First-principles data

* rhombohedral Cd$_{2}$BiCl (space group #160), using the Hg$_{2}$BiCl cell parameters: PBE density of states within about 0.2 eV of the Fermi level 0.213 states/eV per atom
* orthorhombic ScAlPAs (space group #25): SevenNet-0 (machine-learned potential) formation energy -0.7 eV per atom
* GeZr2O6 (space group C2): RPBE electron effective mass 0.82 electron masses
* InGaSb2 (space group P3m1), -2% biaxial strain in the (0001) plane: PBE volume 32 Å³ per atom
* TeBr2 (space group P42/mnm), at 1 GPa: rev-vdW-DF2 volume 37 Å³ per atom
* monoclinic InGaAlAs$_{3}$ (space group #8), 57% unlike-species pairs, Cm ordering: LDA volume 24 Å³ per atom
* orthorhombic HfZr$_{2}$NbN$_{4}$ (space group #65): PBE (remark: doubtful: it includes the strain energy of another functional's geometry) formation energy -1.7 eV per atom
* ZrO2 (space group P42/nmc), -4.5% biaxial strain in the (100) plane: PBE volume 11 Å³ per atom; vs expt.: unstrained ZrO2 (P42/nmc): volume = 11.13 Å³/atom (diffraction)
* hexagonal HgTe (space group #186): PET-MAD-S 1.6 (machine-learned potential) volume 36 Å³ per atom; vs expt.: HgTe (F-43m): volume = 34.01 Å³/atom (diffraction)
* tetragonal Ba$_{2}$ZrSnO$_{6}$ (space group #123), +0.5% biaxial strain parallel to (001): rSCAN electron effective mass 0.32 electron masses
* FeSi-type RuSi (space group #198): r2SCAN bulk modulus 222 GPa
* monoclinic CuSe$_{2}$O$_{5}$ (space group #15), +1.5% (010) biaxial strain, out-of-plane dimension fixed: r²SCAN+D3(BJ) (remark: not the ground state) mean distance to the nearest neighbour 1.732 Å, shortest distance from Se to its first shell of neighbours 1.676 Å, longest distance from Se to its first shell of neighbours 1.840 Å
* IrFeCoSi (space group F-43m): MACE-MPA-0 (machine-learned potential) (remark: without LO-TO splitting) highest zone-center phonon 280 cm⁻¹
* rhombohedral Sc$_{4}$YN$_{5}$ (space group #166): SCAN hole mass (harmonic mean over directions) 0.353 m_e
* MgZnO2 (space group P4mm), -0.75% uniaxial strain along [001]: PBEsol lattice constant a 3.011 Å, lattice constant c 12.62 Å, density 5.299 g/cm³, mean distance to the nearest neighbour 2.096 Å, shortest distance from Mg to its first shell of neighbours 2.080 Å, longest distance from Mg to its first shell of neighbours 2.129 Å
* L12 Ni$_{3}$Ge (space group #221), external pressure of 2 GPa: AM05 volume 11 Å³ per atom
* hexagonal NbMoN$_{2}$ (space group #174), -1.5% [11-20] uniaxial strain, lateral dimensions fixed: PBEsol density of states within about 0.4 eV of the Fermi level 0.516 states/eV per atom, energy relative to the unstrained cell 3.724 meV/atom, uniaxial stress, positive in tension -6.824 GPa
* orthorhombic PbGe$_{7}$ (space group #25): GFN1-xTB (tight binding) bulk modulus 62 GPa
* orthorhombic Zr$_{3}$AlN (space group #63), -0.5% biaxial strain parallel to (001): PBEsol theoretical band gap 0.0 eV
* trigonal CaZnO$_{2}$ (space group #156), -1.5% biaxial strain parallel to (11-20): LDA lattice constant a 3.440 Å, lattice constant c 5.295 Å, density 4.135 g/cm³, mean distance to the nearest neighbour 1.995 Å, shortest distance from Zn to its first shell of neighbours 1.911 Å, longest distance from Zn to its first shell of neighbours 2.062 Å
* trigonal SnBi$_{4}$Te$_{7}$ (space group #164), +3.6% (0001) biaxial strain, out-of-plane dimension fixed: rev-vdW-DF2 mean distance to the nearest neighbour 3.174 Å, shortest distance from Sn to its first shell of neighbours 3.232 Å, longest distance from Sn to its first shell of neighbours 3.232 Å
* tetragonal CdGeSe$_{2}$ (space group #140): SevenNet-0 (machine-learned potential) (remark: doubtful: it includes the strain energy of another functional's geometry) formation energy -0.1 eV per atom
* hexagonal GdCo$_{3}$B$_{2}$ (space group #191), ε_[0001] = -3%, uniaxial: PBEsol (remark: doubtful) energy relative to the unstrained cell 7.008 meV/atom
* monoclinic ScInSi$_{2}$O$_{7}$ (space group #15): PBEsol hole mass (harmonic mean over directions) 2.622 m_e, energy relative to the C2 order 0.716 meV/atom